Calculated properties

Q: What does r2SCAN give for hexagonal LiO (P63/mmc)?
A: The average volume per atom is 7.9 Å³/atom.
As measured, LiO (P63/mmc) has a volume of 8.47 Å³/atom (diffraction).

Q: What does r2SCAN+D3(BJ) give for CSe2 (P42/mnm) (at 3 GPa)?
A: The average volume per atom is 24.0 Å³/atom.